In5Sb4Bi in R3m, +0.75% uniaxial strain along [0001] by PET-OMAD-S+D3(BJ) (machine-learned potential) => V/N 34 Å3/atom
TaP in P-6m2 by SevenNet-0 (machine-learned potential) => V/N 16 Å3/atom
HfCrCSi in R3m by DFT (PBEsol) => V/N 13 Å3/atom
MgZnO$_2$ in P4/mmm, +1.5% uniaxial strain parallel to [110] by DFT (PBEsol) => strain averaged over the two transverse directions -0.443 %
Hf3Ti2N5 in C2/m, +1.5% biaxial strain in the (100) plane, other dimensions held by DFT (PBE) => D(E) averaged from about 0.2 eV below to about 0.2 eV above E$_F$ 0.404 states/eV per atom, E(ε) − E(0) 8.897 meV atom⁻¹, ⟨σ$_∥$⟩ (tension positive) 8.334 GPa
Na$_2$PtO$_2$ in Immm, (001) biaxial strain, ε = -1.2% by TPSS => CBM effective mass 0.87 mₑ
LiScTe$_4$ in P2$_1$/c, [010]–[001] shear strain: +1.5% by DFT (PBEsol) => calculated VBM–CBM gap 0.0 eV
trigonal ordered AlTe0.25Se0.25S0.5 in P3m1, no. 156 by optB86b-vdW => V/N 25 Å3/atom
MnFePt$_6$ in P4/mmm by r2SCAN meta-GGA => V/N 15 Å3/atom
SiGe$_3$O$_8$ in C2, +2% uniaxial strain parallel to [100] by DFT (PBEsol) => maximum first-shell bond length around oxygen 1.758 Å, strain averaged over the two transverse directions -0.327 %
SiC in P3m1, (0001) biaxial strain, ε = -0.75% by DFT (PBE) (remark: without LO-TO splitting) => ω$_{max}$(Γ) 916 1/cm; vs experiment: unstrained SiC (3C (zinc blende), F-43m): highest zone-centre phonon 797.5 cm⁻¹ (292 K, FTIR reflectance)
SnTe2 in P-3m1 by PBE+D3(BJ) => lowest Γ-point phonon frequency excluding acoustic modes (imaginary reported as negative) 105.6 1/cm